Calculated properties

According to PET-OMat-S (machine-learned potential), ReMn₂Sn (Fm-3m) has a volume per atom of 14 Å³ per atom.
At the PBEsol level, Sn₃GeO₈ (P2) (-1% strain applied along the [010] axis) shows a strain energy Es of 0.776 meV/atom and a longitudinal stress in uniaxial tension (+) or compression (−) of -1.986 GPa.
According to PBE, Sc₂InYN₄ (Cmmm) (remark: without LO-TO splitting) has a highest optical phonon frequency at Γ of 606 cm⁻¹.
According to r2SCAN, barium sulfide (BaS) (P6₃/mmc) (starting from the wurtzite structure) has a volume per atom of 40 Å³ per atom. Measurements on BaS (Fm-3m) find a volume of 32.58 Å³/atom (diffraction).
At the AM05 level, layered hexagonal aluminum nitride (P6₃/mmc) (initial space group P63/mmc) shows a volume per atom of 10 Å³ per atom. Experiment gives AlN (P63mc) a volume of 10.43 Å³/atom (diffraction).
At the r2SCAN level, wurtzite indium arsenide (remark: without LO-TO splitting) shows a highest optical phonon frequency at Γ of 212 cm⁻¹. In the lab, InAs (P63mc) shows a highest zone-centre phonon of 217.2 cm⁻¹ (nanostructure, 78 K, Raman scattering).
According to PBEsol, perite (PbBiO₂Cl) (-3% (100) biaxial strain) has a distance from chlorine to the furthest atom in its first coordination sphere of 3.564 Å and a strain perpendicular to the (100) plane of 1.544 %.
At the PBE+D3 level, Ga₂AlP₂Sb (I-4m2) shows a mh* (harmonic average over directions) of 0.146 m₀.
According to PBE, Pb₈S₆SeTe (R-3m) (-1.5% strain applied along the [0001] axis) has a lattice parameter along the a axis of 4.335 Å, a c of 83.32 Å, a mass density of 7.554 g cm⁻³, a ⟨dNN⟩ of 3.027 Å, a min. S–1NN distance of 3.002 Å and a distance from sulfur to the furthest atom in its first coordination sphere of 3.016 Å.
According to r2SCAN, CoZnTe2 (P-4m2) (+3% biaxial strain in the (001) plane, other dimensions held) has a magnetization M of 0.0 μB per atom.
At the HSE06@PBE level, Mg2SnGeO6 (R3) (+2% uniaxial strain along [11-20], other dimensions held) shows a computed E_gap of 4.4 eV.
According to PBE, WSeO₆ (P4/mmm) has a formation enthalpy of -1.0 eV atom⁻¹.
According to LDA, LaFe₂ (Fd-3m) (without spin polarization) has a density of states within about 0.2 eV of the Fermi energy of 2.604 states/eV per atom.
At the PBEsol level, ScAlO3 perovskite (Pnma) shows a volume per atom of 9 Å³ per atom. Measurements on it find a volume of 9.30 Å³/atom (283 K, diffraction).
According to rVV10, PdSeS (P2₁/c) (-1% strain applied along the [001] axis) has a minimum optical phonon frequency ω_min at the Γ point (imaginary modes negative) of 31.15 cm⁻¹.
At the r2SCAN level, an atomically thin sheet of molybdenum disulfide (MoS₂) shows a computed minimum vertical band gap of 1.774 eV.
At the PBE level, BaTiO₂ (R3m) shows a magnetization M of 0.3 μB per atom.
At the PBE level, HfTiNbN₃ (P3m1) shows a volume per atom of 11 Å³ per atom.
According to PBE, Y₂OTe₂ (P-6m2) (-1% strain applied along the [0001] axis) has a volume per atom of 28 Å³ per atom.
At the HSE06 level, La2O2Te (I4/mmm) shows a computed minimum vertical band gap of 3.123 eV.
At the HSE03 level, GaAlPAs (Pmm2) (+1% biaxial strain parallel to (001), zero out-of-plane strain) shows a computed minimum vertical band gap of 1.960 eV.
At the PBEsol level, CdZnS₂ (R3m) (under uniaxial strain of -2.4% in the [0001] direction, other dimensions fixed) shows an electron band mass of 0.14 m₀.
At the WC level, AgGeF₆ (P-1) shows a minimum optical phonon frequency ω_min at the Γ point (imaginary modes negative) of 99.74 cm⁻¹.
At the LDA level, Ca₃SnI₈ (P3m1) (+1% biaxial strain parallel to (0001), zero out-of-plane strain) (remark: doubtful) shows a mh* (harmonic average over directions) of 1.897 m₀.